Within PBEsol, ordered Cs0.5K0.5Cl (#166) is found to have a unit cell dimension a of 4.626 Å, a lattice parameter c of 22.97 Å, a mass per unit volume of 2.842 g/cc, a mean nearest-neighbour distance of 3.232 Å, a minimum first-shell distance around Cs of 3.406 Å and a longest Cs–neighbour distance in the first coordination sphere of 3.406 Å. hexagonal chromium monotelluride (+2% biaxial strain parallel to (0001)) was studied in PBE (remark: not the ground state), where its unit cell dimension a equals 4.230 Å, its lattice parameter c equals 5.854 Å, its mass per unit volume equals 6.575 g/cc, its mean nearest-neighbour distance equals 2.847 Å, its minimum first-shell distance around Cr equals 2.847 Å and its longest Cr–neighbour distance in the first coordination sphere equals 2.927 Å. In the lab, unstrained CrTe (P63/mmc) shows a = 3.97, c = 6.19 Å (295 K, X-ray diffraction). Within PBEsol, ordered Zr0.5Ti0.5O2 (#65) (+0.5% biaxial strain parallel to (001)) is found to have a unit cell dimension a of 6.674 Å, a b lattice parameter of 6.740 Å, a lattice parameter c of 3.097 Å, a mass per unit volume of 4.841 g/cc, a mean nearest-neighbour distance of 1.991 Å and a minimum first-shell distance around Ti of 1.963 Å. As measured, unstrained Zr0.5Ti0.5O2 (orthorhombic, Pbcn) has a density of 5.15 g/cm³ (theoretical density from unit cell). A two-dimensional (2D) nanosheet of HfZrSn2Se8 (+2.4% uniaxial strain along the shortest lattice vector) was studied in PBEsol, where its unit cell dimension a equals 7.656 Å, its b lattice parameter equals 13.13 Å, its mean nearest-neighbour distance equals 2.686 Å, its geometric thickness (center to center of the outermost atoms) equals 3.162 Å, its minimum first-shell distance around Hf equals 2.668 Å and its longest Hf–neighbour distance in the first coordination sphere equals 2.686 Å. Within PBE, TaWMoN3 (#146) (-1.5% biaxial strain parallel to (0001)) is found to have a unit cell dimension a of 4.954 Å, a lattice parameter c of 8.688 Å, a mass per unit volume of 13.56 g/cc, a mean nearest-neighbour distance of 2.189 Å, a minimum first-shell distance around N of 2.186 Å and a longest N–neighbour distance in the first coordination sphere of 2.203 Å. Within LDA, Ta4NiAl11 (C222) is found to have a unit cell dimension a of 5.322 Å, a b lattice parameter of 8.483 Å, a lattice parameter c of 10.66 Å, a mass per unit volume of 7.450 g/cc and a mean nearest-neighbour distance of 2.627 Å. Within PBEsol, Al3PAs2 (P3m1) (-0.5% biaxial strain in the (0001) plane) is found to have a unit cell dimension a of 3.947 Å, a lattice parameter c of 9.745 Å, a mass per unit volume of 3.306 g/cc, a mean nearest-neighbour distance of 2.407 Å, a minimum first-shell distance around P of 2.371 Å and a longest P–neighbour distance in the first coordination sphere of 2.398 Å. double perovskite MgLa2ZrO6 (uniaxial strain ε = -0.75% along [100]) was studied in PBEsol, where its unit cell dimension a equals 5.593 Å, its b lattice parameter equals 5.776 Å, its lattice parameter c equals 9.783 Å, its mass per unit volume equals 6.242 g/cc, its mean nearest-neighbour distance equals 2.140 Å and its minimum first-shell distance around Zr equals 2.077 Å. Co3Pt2Mn (#123) was studied in PBEsol, where its unit cell dimension a equals 2.698 Å, its lattice parameter c equals 10.00 Å, its mass per unit volume equals 14.19 g/cc and its mean nearest-neighbour distance equals 2.490 Å. ordered LiCl0.75Br0.25 (#12) was studied in PBEsol, where its unit cell dimension a equals 12.07 Å, its b lattice parameter equals 3.644 Å, its lattice parameter c equals 6.319 Å, its mass per unit volume equals 2.597 g/cc, its mean nearest-neighbour distance equals 2.526 Å and its β (conventional cell) equals 100.0 deg. cobalt chromate (#63) (+0.8% biaxial strain parallel to (010)) was studied in PBE, where its unit cell dimension a equals 5.607 Å, its b lattice parameter equals 8.249 Å, its lattice parameter c equals 6.189 Å, its mass per unit volume equals 4.059 g/cc, its mean nearest-neighbour distance equals 1.720 Å and its minimum first-shell distance around Cr equals 1.637 Å. As measured, CoCrO4 (Cmcm) has a = 5.524, b = 8.308, c = 6.234 Å (diffraction, on the paper's own axes). As measured, unstrained CoCrO4 (phase not stated) has a density of 4 g/cm³ (298 K). Within PBEsol, pre-perovskite PTO is found to have a unit cell dimension a of 12.39 Å, a lattice parameter c of 3.771 Å, a mass per unit volume of 6.956 g/cc, a mean nearest-neighbour distance of 1.914 Å and a shortest interatomic distance involving Pb of 2.233 Å. In experiments on it, a = 12.385, c = 3.82 Å (293 K, diffraction). In experiments on PbTiO3 (macedonite, tetragonal, P4mm), the density is 7.82 g/cm³ (natural mineral).